Simulation summary

DFT-PBEsol gives orthorhombic CuFeSi (space group Cmcm) a volume per atom of 11.1 Å3/atom.
rev-vdW-DF2 gives monoclinic PdTeBr (space group C2/m) a volume per atom of 26.0 Å3/atom.
DFT-PBEsol predicts that Mg3Ag2P2S (space group P4/mmm) (at 4 GPa) has a volume per atom of 16.8 Å3/atom.
HISS+SOC gives trigonal MoTa3N2 (space group P3m1) ((0001) biaxial strain, ε = -1.5%) a volume per atom of 12.8 Å3/atom.
HSE06+D3(BJ) predicts that C6H8N2O3 (space group C2/c) (at 1.5 GPa) has a volume per atom of 8.3 Å3/atom. As measured, C6H8N2O3 (C2/c) at ambient pressure has a volume of 9.15 Å³/atom (120 K, diffraction).
SevenNet-0 (machine-learned potential) predicts that KRhF6 (space group R-3) has a volume per atom of 15.7 Å3/atom.
DFT (r2SCAN) predicts that TiPt3 (space group Pmmn) has a volume per atom of 15.2 Å3/atom. Experimentally, TiPt3 (P-3m1) has a volume of 14.61 Å³/atom (diffraction).
DFT (r2SCAN) predicts that hexagonal Cu2AuNi3 (space group P6/mmm) has a volume per atom of 13.9 Å3/atom.
MS1 gives trigonal Al2NbTi3N2 (space group P3m1) a volume per atom of 13.4 Å3/atom.
MACE-MPA-0 (machine-learned potential) predicts that CsRbSn2O3 (space group R-3m) has a volume per atom of 27.9 Å3/atom.
DFT (r2SCAN) predicts that rhombohedral Cd2STe (space group R3m) (R3m-ordered, unlike-pair fraction 38%) has a volume per atom of 30.1 Å3/atom.
optB88-vdW+U gives rhombohedral WMn3O6 (space group R-3) (remark: not the ground state) a volume per atom of 12.2 Å3/atom. Measurements on WMn3O6 (R-3) find a volume of 11.96 Å³/atom (diffraction).
PET-OMat-S (machine-learned potential) gives tetragonal WHfN (space group P4/nmm) a volume per atom of 13.4 Å3/atom.
MACE-MPA-0 (machine-learned potential) gives 2H-ScCuO2 (space group P63/mmc) a volume per atom of 13.1 Å3/atom. Experimentally, ScCuO2 (P63/mmc) has a volume of 12.74 Å³/atom (290 K, diffraction).
SevenNet-l3i5 (machine-learned potential) gives rhombohedral Ni3CoGeSi3 (space group R3) a volume per atom of 11.8 Å3/atom.
DFT-PBEsol gives trigonal GaScN2 (space group P3m1) (at 6 GPa) a volume per atom of 12.3 Å3/atom.